When hexagonal palladium monotelluride is calculated with DFT (r2SCAN), the volume per atom is 21.8 Å^3/atom. When it is measured, the volume is 21.17 Å³/atom (diffraction).
We ran PET-OMAD-S (machine-learned potential) on Ga3AlPAs3 in Amm2, orthorhombic (-0.8% uniaxial strain along [010]) and found that its volume per atom is 22.0 Å^3/atom.
We ran DFT (PBE) on RhCu in Cmmm and found that its density of states within about 0.2 eV of the Fermi energy is 1.302 states/eV per atom and its Fermi-surface average of v_F is 3.469 10⁵ m/s.
We ran MS2 on PdSi in P4/nmm and found that its computed bandgap is 0.00 eV. In experiments on PdSi (B31, Pnma), the band gap is 0 eV (a metal, no gap).
We ran DFT (r2SCAN) on AuZn3 in Pm-3m, cubic and found that its density of states within about 0.2 eV of the Fermi energy is 0.236 states/eV per atom, its Hill shear modulus is 24.24 GPa, its Hill-averaged Young's modulus is 67.96 GPa, its elastic constant C11 is 146.8 GPa, its elastic constant C12 is 99.87 GPa and its elastic constant C44 is 24.76 GPa.
We ran DFT (PBEsol) on A-type Lu2O3 in P-3m1 and found that its density ρ is 10.51 g/cm3, its mean nearest-neighbor separation is 2.215 Å, its unit-cell edge length a is 3.563 Å, its c-axis length is 5.718 Å and its mean distance between the lutetium site and the 7 closest atoms is 2.315 Å. Measurements on Lu2O3 (phase not stated) find a density of 9.42 g/cm³ (cubic).
We ran rSCAN on NbMoS3 in P21/m (+2.25% shear strain between [001] and [010]) and found that its density of states within about 0.2 eV of the Fermi energy is 0.329 states/eV per atom.
We ran LAK on RuTaO4 in P21/c (remark: doubtful: it includes the strain energy of another functional's geometry) and found that its E_f is -2.17 eV atom⁻¹.
We ran PET-OMat-S (machine-learned potential) on NiAs-type molybdenum mononitride in P63/mmc, hexagonal and found that its Hill shear modulus is 133.7 GPa, its Hill-averaged Young's modulus is 352.5 GPa, its elastic constant C11 is 495.7 GPa, its elastic constant C12 is 234.4 GPa, its elastic constant C13 is 233.2 GPa and its elastic constant C33 is 522.6 GPa. Measurements on MoN (P63mc) find a shear modulus of 190 GPa (ultrasonic sound velocities).
We ran MACE-MPA-0 (machine-learned potential) on CsCl-type PdMg and found that its volume per atom is 16.1 Å^3/atom. In the lab, it shows a volume of 15.78 Å³/atom (diffraction).
We ran PET-OMat-S (machine-learned potential) on Ni2GeSi in Pmc21 and found that its E_f is -0.36 eV atom⁻¹.
We ran DFT (PBEsol) on ordered Sn0.25Si0.75O2 in C2, monoclinic (on the lattice of GeSi3O8) and found that its computed E_g^dir is 3.487 eV.